At the MACE-MPA-0 (machine-learned potential) level, AuAg₂Sn (space group P6̄m2, No. 187) (remark: without LO-TO splitting) shows an ω_max(Γ) of 137 cm^-1. At the PET-OMAD-S (machine-learned potential) level, zinc blende AlAs (remark: without LO-TO splitting) shows an ω_max(Γ) of 350 cm^-1. As measured, it has a highest zone-centre phonon of 363 cm⁻¹ (zinc blende, Raman). According to DFT (PBEsol), CdZnTe₂ (space group R3m, No. 160) (remark: without LO-TO splitting) has an ω_max(Γ) of 175 cm^-1. At the DFT (PBEsol) level, PtHg₂ (space group P4/mmm, No. 123) (remark: without LO-TO splitting) shows an ω_max(Γ) of 167 cm^-1. According to PET-OMAD-S (machine-learned potential), LaRu₂P₂ (space group I4/mmm, No. 139) (remark: without LO-TO splitting) has an ω_max(Γ) of 378 cm^-1. At the DFT (PBEsol) level, 3C-SiC (space group F-43m) (-1.2% uniaxial strain along [110]) (remark: without LO-TO splitting) shows an ω_max(Γ) of 800 cm^-1. As measured, unstrained SiC (3C (zinc blende), F-43m) has a highest zone-centre phonon of 797.5 cm⁻¹ (292 K, FTIR reflectance). At the DFT (r2SCAN) level, SrAl₄ (space group I4/mmm, No. 139) (cell parameters taken from SrGa₄) (remark: without LO-TO splitting) shows an ω_max(Γ) of 418 cm^-1. At the DFT (PBEsol) level, NbSe (space group Pm-3m) (remark: without LO-TO splitting) shows an ω_max(Γ) of 301 cm^-1. According to DFT (PBE), fluorite-type LaH₂ (space group Fm3̄m, No. 225) (ε_biax = +2% in the (001) plane) (remark: without LO-TO splitting) has an ω_max(Γ) of 927 cm^-1. At the DFT (PBEsol) level, SrMg₂N₂ (space group P3̄m1, No. 164) (remark: without LO-TO splitting) shows an ω_max(Γ) of 487 cm^-1. According to DFT (PBEsol), TiWC (space group P3m1, No. 156) (remark: without LO-TO splitting) has an ω_max(Γ) of 689 cm^-1. According to DFT (r2SCAN), NbFeSb (space group F-43m) (remark: without LO-TO splitting) has an ω_max(Γ) of 266 cm^-1.